{"formula": "tetragonal calcium tungstate", "case": "based on the r2SCAN crystal structure", "xc": "evGW0", "theoretical minimum direct band gap [eV]": 6.89}
{"formula": "LaB4", "sg": "P4/mbm", "expt.": "volume = 11.21 Å³/atom (diffraction)", "xc": "vdW-DF-cx", "atomic volume [A^3/atom]": 11.1}
{"formula": "orthorhombic Cs2Sb", "sg": "Pnma, orthorhombic", "expt.": "volume = 46.27 Å³/atom (diffraction)", "xc": "HSE06+D3", "atomic volume [A^3/atom]": 44.2}
{"formula": "γ-copper(I) bromide", "sg": "F-43m, cubic", "expt.": "C11 = 43.5 GPa, C12 = 34.9 GPa", "xc": "vdW-DF-cx", "shear modulus (isotropic average) [GPa]": 10.5, "isotropic modulus of elasticity E [GPa]": 29.4, "Poisson coefficient ν in the isotropic approximation": 0.405, "C11 [GPa]": 58.6, "C12 [GPa]": 47.8, "C13 [GPa]": 47.8}
{"formula": "cubic spinel cadmium indate", "case": "based on the r2SCAN crystal structure", "xc": "G0W0 and the Wannier-Mott model, for the lowest exciton, which may be dark or indirect", "remark": "with the binding by the Wannier–Mott model", "theoretical E_g^opt [eV]": 2.61}
{"formula": "Ba3Ho2P4S16", "sg": "Pbcn", "xc": "PBE", "formation energy from the elements [eV atom⁻¹]": -1.19}
{"formula": "tetragonal SnCdTl2Se4", "sg": "I-42m, tetragonal", "case": "using the r2SCAN-rVV10 relaxed structure", "expt.": "band gap = 1.32 eV (300 K, optical absorption)", "xc": "HSE06", "theoretical E_gap [eV]": 1.11}
{"formula": "wurtzite-derived Zn2PN3", "xc": "PBE", "formation energy from the elements [eV atom⁻¹]": -0.35}